[r2SCAN meta-GGA] Nb6TlS8 (space group P-6): mass density = 6.11 g/cm3, energy relative to the most stable decomposition products = -5 meV/atom, cohesive energy per atom = 5.53 eV/atom, total DOS at the Fermi energy = 0.20 per eV per atom
[r2SCAN+U] MnO2 (space group C2/m): calculated direct gap Eg^dir = 2.15 eV [experimental value: MnO2 (P42/mnm): band gap 0.26 eV (powder)]
[r2SCAN meta-GGA] K4NbC8N8 (space group I-4) (remark: the magnetic order is undecided): net magnetic moment μ = 0.05 μ_B/atom
[r2SCAN meta-GGA] AgSiBTe4 (space group I-4): V/N = 28.7 Å³ per atom